Ni1 Sb2 Tb1 in No. 129, antimony-121 Mössbauer spectra by DFT-r2SCAN -> mean IS (vs. InSb) 0.20 mm/s
Cl1 Cs2 N3 in No. 127 by r2SCAN with spin–orbit coupling -> spin-orbit-induced spin splitting in the valence band 0.00 meV, valence-band spin-splitting coefficient α 0.00 eV Å, conduction-band spin splitting Δ<sub>c</sub> 0.00 meV, spin-splitting strength α in the conduction band 0.00 eV Å
MgCu5Al7 in Imm2 by DFT-r2SCAN -> ρλ figure of merit along the worst transport axis 16.2 ×10⁻¹⁶ Ω m²
Al1 In2 Se6 Y1 in No. 15 by r2SCAN with spin–orbit coupling -> spin-orbit-induced spin splitting in the valence band 0.00 meV, valence-band spin-splitting coefficient α 0.00 eV Å, conduction-band spin splitting Δ<sub>c</sub> 0.00 meV, spin-splitting strength α in the conduction band 0.00 eV Å
Zn3MnF8 in Cm by r2SCAN+U -> mean-field ordering temperature 26 K, θ<sub>CW</sub> -26 K, spin-wave bandwidth 2.7 meV, max. magnon speed 1.6 km s⁻¹ [experiment: Mn0.25Zn0.75F2 (alloy, rutile, P42/mnm): Curie-Weiss temperature = -25.5 K (Curie-Weiss fit 76-295 K, magnetic susceptibility)]
N3 Nb1 Sr3 in No. 176 by DFT-r2SCAN -> modulus of the niobium nuclear quadrupole coupling e²Qq/h 224 MHz, highest Nb NQR frequency 37.3 MHz, electric field gradient (EFG) V<sub>zz</sub> at nitrogen nuclei 3.20 ×10²¹ V/m², quadrupole asymmetry parameter for nitrogen 0.87, modulus of the nitrogen nuclear quadrupole coupling e²Qq/h 1.58 MHz, highest N NQR frequency 1.53 MHz
CoRe<sub>2</sub>O<sub>8</sub>·4H<sub>2</sub>O in No. 2 by r2SCAN+U+rVV10 -> calculated direct band gap 3.16 eV, calculated E<sub>g</sub> (with SOC) 3.12 eV
F6 Hg1 Pd1 Zn1 in No. 163 by DFT-r2SCAN -> energy above hull (E<sub>hull</sub>) 38 meV/atom, cohesive energy per atom 3.09 eV per atom, density 6.45 g/cc, heat of formation with spin-orbit effects included -1.827 eV per atom
In1 Ir1 Mg2 in No. 194 by DFT-r2SCAN -> modulus of the indium nuclear quadrupole coupling e²Qq/h 584 MHz, highest In NQR frequency 97.4 MHz
Al3 Ir1 Si1 Sn1 Y3 in No. 174 by DFT-r2SCAN -> ΔE<sub>f</sub> -0.89 eV per atom
C7 Mo2 Sc5 in No. 65 by DFT-r2SCAN -> K<sub>0</sub> 175 GPa
Cu1 Nb1 O3 in No. 62 by DFT-r2SCAN -> calculated direct band gap 0.55 eV [experiment: Cu1 Nb1 O3 (C2/m): smallest direct gap = 2.09 eV (powder, diffuse reflectance)]
Co1 Rh1 V2 in No. 123 by DFT-r2SCAN -> magnetic moment per atom 0.00 Bohr magnetons per atom
Co2 In5 Mg4 in No. 10 by DFT-r2SCAN -> elastic modulus c<sub>44</sub> 26.0 GPa, elastic modulus c<sub>55</sub> 22.1 GPa, elastic modulus c<sub>66</sub> 24.3 GPa, elastic modulus c<sub>15</sub> -12.9 GPa, elastic modulus c<sub>25</sub> 2.6 GPa, elastic modulus c<sub>35</sub> 4.6 GPa
CrTa2O6 in P-1 by r2SCAN+U -> effective density of states at the valence band edge at room temperature 2.9e+20 cm⁻³, splitting between the top valence band and the next same-spin band 0.09 eV, ΔE to VB top of opposite spin 0.02 eV
Hf5 Ir1 Ru4 in No. 123 by DFT-r2SCAN -> C<sub>abs</sub>/V of a small sphere in water (400–700 nm) 12 μm²/μm³, C<sub>abs</sub>/V of a small sphere in water (700–1350 nm) 5.8 μm²/μm³
Ge2 Sn1 Sr2 in No. 127 by DFT-r2SCAN -> electric field gradient (EFG) V<sub>zz</sub> at germanium nuclei -11.2 ×10²¹ V/m², quadrupole asymmetry parameter for germanium 0.55, modulus of the germanium nuclear quadrupole coupling e²Qq/h 53.3 MHz, highest Ge NQR frequency 8.66 MHz
Hf2 Mo3 Si4 in No. 14 by DFT-r2SCAN -> 5d orbital population per Hf atom (occupied states) 3.2, occupied Hf 5d band centre relative to E<sub>F</sub> -3.23 eV, 4d orbital population per Mo atom (occupied states) 5.5, occupied Mo 4d band centre relative to E<sub>F</sub> -3.03 eV, 3p orbital population per Si atom (occupied states) 2.8, occupied Si 3p band centre relative to E<sub>F</sub> -4.30 eV
Ag2 Au2 Ba1 in No. 139 by DFT-r2SCAN -> density of states at the Fermi level with spin-orbit coupling 0.34 per eV per atom
C<sub>5</sub>H<sub>8</sub>BrCuF<sub>2</sub>NO<sub>2</sub> in No. 11 by r2SCAN+rVV10 -> 2p orbital population per F atom (occupied states) 5.7, occupied F 2p band center relative to the valence band maximum -3.28 eV
Ge1 I6 Sr2 in No. 166 by r2SCAN with spin–orbit coupling -> r2SCAN band gap with spin-orbit coupling 1.86 eV
Ca4 Pd1 Rh1 in No. 15 by DFT-r2SCAN -> orbital-resolved DOS at E<sub>F</sub> for Ca 3d (eV⁻¹ per Ca atom) 0.33, orbital-resolved DOS at E<sub>F</sub> for Rh 4d (eV⁻¹ per Rh atom) 0.20, orbital-resolved DOS at E<sub>F</sub> for Pd 4d (eV⁻¹ per Pd atom) 0.064
C<sub>6</sub>H<sub>10</sub>N<sub>4</sub>O<sub>8</sub>S<sub>2</sub>Zn in No. 2 by r2SCAN+rVV10 -> elastic modulus c<sub>24</sub> 1.9 GPa, elastic modulus c<sub>25</sub> 1.3 GPa, elastic modulus c<sub>26</sub> 7.7 GPa, elastic modulus c<sub>34</sub> 13.1 GPa, elastic modulus c<sub>35</sub> 1.4 GPa, elastic modulus c<sub>36</sub> -1.1 GPa
Mo2 Pd1 Ti3 in No. 123 by DFT-r2SCAN -> electric field gradient (EFG) V<sub>zz</sub> at molybdenum nuclei 4.83 ×10²¹ V/m², quadrupole asymmetry parameter for molybdenum 0.00, modulus of the molybdenum nuclear quadrupole coupling e²Qq/h 2.57 MHz, highest Mo NQR frequency 0.771 MHz, electric field gradient (EFG) V<sub>zz</sub> at palladium nuclei -8.60 ×10²¹ V/m², quadrupole asymmetry parameter for palladium 0.00